Simulation summary

Q: What does MACE-MPA-0 (machine-learned potential) give for rocksalt RbCl?
A: The volume is 37.0 Å³/atom.
Experiment gives it a volume of 35.63 Å³/atom (diffraction).

Task: estimate the LDA result for rhombohedral RuCo3Si4 (R3) (under biaxial strain of +1.5% in the (0001) plane).
Answer: density of states within about 0.2 eV of the Fermi level 0.755 states/eV per atom and largest spin moment on one atom 0.000 μB